First-principles data

Compound & Symmetry & System & Theory & Remark & Result & experiment \\
\hline
cubic silicon(IV) oxide (SiO$_2$) & Fd$\bar{3}$m & +1.2% strain applied along the [001] axis & PBE+D3(BJ) & - & volume 17.3 A^3/atom & unstrained SiO2 (Fd-3m): volume 15.04 Å³/atom (diffraction) \\
cubic perovskite barium titanium oxide & - & (001) biaxial strain, ε = -1.6% & revPBE & - & volume 13.0 A^3/atom & unstrained BaTiO3 (Pm-3m): volume 12.89 Å³/atom (diffraction) \\
Ge2Si3 & R3m & +2.4% biaxial strain in the (0001) plane & PBE & - & volume 22.5 A^3/atom & - \\
hexagonal B$_6$N$_5$P & P$\bar{6}$m2 & under 2 GPa & PBE0 & - & theoretical direct band gap 0.911 eV & - \\
CuPt-ordered In$_2$PAs & - & - & MACE-MPA-0+D3(BJ) (machine-learned potential) & - & c$_{44}$ 20.05 GPa; Poisson's ratio (Hill) 0.337; empirical-model Hv 3.580 GPa; speed of sound (longitudinal, polycrystalline) 4.344 km/s; isotropic aggregate V$_S$ 2.153 km/s; Θ$_D$ (elastic) 239.1 K & - \\
RuMo3N4 & P63mc & at 5 GPa & PBEsol & - & unit cell dimension a 5.612 Å; cell parameter along the c axis 5.657 Å; calculated density 9.578 g/cm³; average nearest-neighbor distance ⟨d$_{NN}$⟩ 2.089 Å; average of the 6 shortest interatomic distances from the Ru site 2.194 Å & - \\
α-zirconium & P6$_3$/mmc & (0001) biaxial strain, ε = -2.4% & PBEsol & doubtful & ΔE vs. the undeformed cell 11.32 meV per atom & - \\
rhombohedral Mg$_2$TiGeO$_6$ & R3 & under 20 GPa & PET-OMat-S (machine-learned potential) & - & volume 9.3 A^3/atom & - \\
Cd3ZnS3Se & Pm & +0.75% uniaxial strain along [010] & HSE06 & - & theoretical direct band gap 2.243 eV & - \\
monoclinic Ge$_3$Si$_3$N$_8$ & Pm & (001) biaxial strain, ε = +1.5% & PBEsol & - & electron effective mass 0.36 m0 & - \\
Zn2HfSnO6 & R3 & - & PBE & - & theoretical VBM–CBM gap 2.74 eV & - \\
rock-salt scandium(III) nitride & - & - & PBE+SOC & - & near-Fermi-level density of states (DOS, window half-width ≈ 0.2 eV) 0.023 states/eV per atom & - \\